[r2SCAN+rVV10] GaS2 (space group P-1): density = 3.34 g/cm³, energy above competing phases = 118 meV/atom, cohesive energy = 3.62 eV/atom
[r2SCAN+rVV10] (0001)-oriented LiMgPtGa surface (space group P-3m1): surface energy = 0.68 J/m2
[r2SCAN+rVV10] nitratine (NaNO3) (space group R-3c): density = 2.38 g/cm³, energy above competing phases = -255 meV/atom, cohesive energy = 3.95 eV/atom [experimental value: density = 2.29 g/cm³ (nitratite), cohesive energy = 3.7216 eV per atom (enthalpy of atomisation at 298 K)]
[vdW-DF3-opt2] β-lead monoxide: volume = 19.6 Å³/atom [experimental value: volume = 19.30 Å³/atom (diffraction)]
[DFT (r2SCAN)] Si4O7S2 (space group C2/c): formation energy = -2.47 eV/atom
[DFT (r2SCAN)] Zr2CSb2 (space group P-3m1): shear modulus = 27 GPa, Young's modulus = 69 GPa
[DFT (PBEsol)] (011)-oriented Ca4ScGaAl2O10 surface (space group P21/c): surface energy = 1.28 J/m2
[DFT (r2SCAN)] CuMg2AlS4 (space group Pmn21): shear modulus = 26 GPa, Young's modulus = 69 GPa
[an optimally tuned hybrid (PBE-based, with a spin-orbit correction)] delafossite AgRhO2 (space group R-3m): theoretical excess of the least direct gap over the band gap, by the optimally tuned hybrid = 0.29 eV
[r2SCAN+rVV10] RbGaTe2 (space group I4/mcm), (110) surface: ionization potential = 3.09 eV
[DFT (r2SCAN)] Ni2IrGe3 (space group Cmmm): volume = 14.8 Å³/atom
[DFT (r2SCAN)] LaPtAuSn2 (space group P21/m), (013) surface: work function = 4.09 eV
[DFT (r2SCAN)] TaNb2Ni9 (space group I4/mmm), slab: large (remark: −0.83 eV and −1.46 eV on other faces): adsorption energy of N by r2SCAN = -1.51 eV
[hybrid DFT (HSE06)] BeSnAsP (space group Cc): theoretical band gap = 1.39 eV
[DFT (r2SCAN)] pseudowollastonite-type barium germanate: hole self-trapping energy = 0.85 eV, depth of the self-trapped hole's level = 2.07 eV
[DFT (r2SCAN)] TaNi5PtTe2 (space group C2/m): theoretical band gap = 0.00 eV